First-principles data

According to HSE, double perovskite lanthanum magnesium titanate has a theoretical smallest valence-to-conduction band separation at the same k-point of 5.01 eV, a theoretical band gap in the presence of spin-orbit coupling of 4.99 eV, a theoretical density of 6.10 g/cm3 and a formation energy ΔEcp relative to the most competing phases of -7 meV per atom. At the HSE level, Zn2NBr in Pna21 shows a theoretical smallest valence-to-conduction band separation at the same k-point of 3.35 eV and a theoretical band gap in the presence of spin-orbit coupling of 3.30 eV. Experiment gives it a band gap of 3.28 eV. According to r²SCANh, trigonal barium copper tin sulfide (BaCu2SnS4) in P3121, no. 152 has a theoretical smallest valence-to-conduction band separation at the same k-point of 1.55 eV, a theoretical band gap in the presence of spin-orbit coupling of 1.52 eV, a theoretical density of 4.58 g/cm3 and a formation energy ΔEcp relative to the most competing phases of -36 meV per atom. In experiments on it, the band gap is 1.88 eV (UV-vis diffuse reflectance) and the band gap is 1.96 eV (powder, 295 K, diffuse reflectance). In experiments on BaCu2SnS4 (trigonal, P31), the density is 4.532 g/cm³ (directly measured density). At the HSE level, cubic Ca3SbN in Pm-3m, no. 221 shows a theoretical smallest valence-to-conduction band separation at the same k-point of 1.10 eV and a theoretical band gap in the presence of spin-orbit coupling of 0.97 eV. At the HSE level, rhombohedral bismuth iron oxide in R3c, no. 161 shows a theoretical smallest valence-to-conduction band separation at the same k-point of 3.43 eV and a theoretical band gap in the presence of spin-orbit coupling of 3.35 eV. At the r²SCANh level, monoclinic Cu2TiSe3 in C2/m, no. 12 shows a theoretical smallest valence-to-conduction band separation at the same k-point of 1.03 eV, a theoretical density of 5.84 g/cm3 and a formation energy ΔEcp relative to the most competing phases of 8 meV per atom. According to r²SCAN+rVV10, orthorhombic ordered Ba1.5Ca0.5Ge in Ibam, no. 72 has a theoretical smallest valence-to-conduction band separation at the same k-point of 0.07 eV and a theoretical band gap in the presence of spin-orbit coupling of 0.00 eV. At the HSE level, tetragonal KNaNdTaO5 in P4/nmm, no. 129 (remark: 4f levels left out) shows a theoretical smallest valence-to-conduction band separation at the same k-point of 4.99 eV. According to HSE, monoclinic AsTeSe in C2/m, no. 12 has a theoretical smallest valence-to-conduction band separation at the same k-point of 0.44 eV and a theoretical band gap in the presence of spin-orbit coupling of 0.23 eV. At the HSE level, trigonal AlSiCN in P3m1, no. 156 (NM calculation) shows a theoretical smallest valence-to-conduction band separation at the same k-point of 0.55 eV and a theoretical density of 3.22 g/cm3. According to HSE, orthorhombic Ge4S9 in Pca21, no. 29 has a theoretical smallest valence-to-conduction band separation at the same k-point of 3.18 eV and a theoretical band gap in the presence of spin-orbit coupling of 3.18 eV. According to HSE, SrLaCuSe3 in Pnma has a theoretical smallest valence-to-conduction band separation at the same k-point of 2.09 eV. At the HSE06+D3 level, triclinic In3AsSe6 in P-1, no. 2 shows a theoretical smallest valence-to-conduction band separation at the same k-point of 1.36 eV, a theoretical band gap in the presence of spin-orbit coupling of 0.98 eV, a theoretical density of 6.06 g/cm3 and a formation energy ΔEcp relative to the most competing phases of 11 meV per atom. According to HSE, NASICON-type NaHf2(AsO4)3 has a theoretical smallest valence-to-conduction band separation at the same k-point of 6.23 eV. At the HSE level, monoclinic CdAsP in C2, no. 5 shows a theoretical smallest valence-to-conduction band separation at the same k-point of 1.78 eV and a theoretical band gap in the presence of spin-orbit coupling of 1.20 eV. At the HSE level, rhombohedral SrThN2 in R-3m, no. 166 shows a theoretical smallest valence-to-conduction band separation at the same k-point of 1.90 eV. At the HSE level, MgCd3S4 in P-43m shows a theoretical smallest valence-to-conduction band separation at the same k-point of 2.66 eV and a theoretical band gap in the presence of spin-orbit coupling of 2.63 eV. At the HSE level, monoclinic K2Ag4S3 in C2/m, no. 12 shows a theoretical smallest valence-to-conduction band separation at the same k-point of 0.89 eV and a theoretical band gap in the presence of spin-orbit coupling of 0.88 eV. At the HSE level, triclinic dimagnesium diborate (Mg2B2O5) in P-1, no. 2 shows a theoretical smallest valence-to-conduction band separation at the same k-point of 7.24 eV, a theoretical density of 2.91 g/cm3 and a formation energy ΔEcp relative to the most competing phases of -11 meV per atom. Measurements on it find a density of 2.92 g/cm³ (triclinic). At the HSE level, Cu2MgSnTe4 in I-42m shows a theoretical smallest valence-to-conduction band separation at the same k-point of 0.91 eV and a theoretical band gap in the presence of spin-orbit coupling of 0.68 eV. At the HSE level, Ga3AlN4 in Pm shows a theoretical smallest valence-to-conduction band separation at the same k-point of 3.69 eV and a theoretical band gap in the presence of spin-orbit coupling of 3.69 eV. Experimentally, Al0.25Ga0.75N (alloy) has an optical gap of 4.2 eV (film, nanostructure, 10 K, approximate absorption edge, waveguide layer in GaN quantum dot heterostructure, photoluminescence excitation). Experimentally, Ga3AlN4 (alloy, P63mc) has a band gap of 3.95 eV (film, 106 nm, 300 K, spectroscopic ellipsometry). At the r²SCAN+rVV10 level, rhombohedral KPt2Te3 in R-3m, no. 166 shows a theoretical smallest valence-to-conduction band separation at the same k-point of 0.54 eV. At the HSE level, orthorhombic Cs2Ag2SnTe4 in C222, no. 21 shows a theoretical smallest valence-to-conduction band separation at the same k-point of 1.08 eV and a theoretical band gap in the presence of spin-orbit coupling of 0.93 eV. According to HSE, orthorhombic lutetium orthoaluminate (LuAlO3) in Pnma, no. 62 has a theoretical smallest valence-to-conduction band separation at the same k-point of 7.76 eV. At the r²SCANh level, cubic nickel orthogermanate (Ni2GeO4) in Fd-3m, no. 227 shows a theoretical smallest valence-to-conduction band separation at the same k-point of 3.60 eV, a theoretical band gap in the presence of spin-orbit coupling of 3.59 eV, a theoretical density of 6.11 g/cm3 and a formation energy ΔEcp relative to the most competing phases of -53 meV per atom. At the HSE level, tetragonal Sr3PbF8 in I4/mmm, no. 139 shows a theoretical smallest valence-to-conduction band separation at the same k-point of 7.11 eV. At the r²SCAN+rVV10 level, rhombohedral ordered CdTe0.8S0.2 in R3m, no. 160 shows a theoretical smallest valence-to-conduction band separation at the same k-point of 0.70 eV. According to HSE, hexagonal KSnAs in P63mc, no. 186 has a theoretical smallest valence-to-conduction band separation at the same k-point of 0.92 eV and a theoretical band gap in the presence of spin-orbit coupling of 0.87 eV. Experimentally, it has a band gap of 0.65 eV (powder, diffuse reflectance). At the HSE level, Ca2BiVO6 in Cmc21 shows a theoretical smallest valence-to-conduction band separation at the same k-point of 4.13 eV and a theoretical band gap in the presence of spin-orbit coupling of 3.98 eV. At the r²SCAN+rVV10 level, tetragonal NaInSnSe4 in I-4, no. 82 shows a theoretical smallest valence-to-conduction band separation at the same k-point of 1.93 eV. According to HSE, monoclinic Na2AgGdBr6 in C2, no. 5 has a theoretical smallest valence-to-conduction band separation at the same k-point of 4.44 eV. At the HSE level, rhombohedral Pb3Bi2Te2Se4 in R-3m, no. 166 shows a theoretical smallest valence-to-conduction band separation at the same k-point of 0.74 eV.